## Rh3CoNi2 (No. 155)
SevenNet-0 (machine-learned potential) results
volume: 13 Å3/atom

## In2AlSb3 (No. 119)
PBE results
volume: 34 Å3/atom

## rhombohedral MoS2
CHGNet 0.3.0+D3(BJ) (machine-learned potential) results
volume: 17 Å3/atom
measured: volume 17.73 Å³/atom (diffraction)

## L10 FePt (P4/mmm)
MEAM (force field) results
volume: 13 Å3/atom
measured: volume 13.80 Å³/atom (diffraction)

## RhIrO4 (Cmmm)
SevenNet-0 (machine-learned potential) results
volume: 11 Å3/atom

## Mg3ZnO4 (No. 221)
PW91 results
volume: 10 Å3/atom

## CsGaS2-mC16 (C2/c)
SevenNet-l3i5 (machine-learned potential) results
volume: 33 Å3/atom
measured: volume 30.83 Å³/atom (diffraction)

## In2Al2SiO8 (No. 12)
PBE results
volume: 11 Å3/atom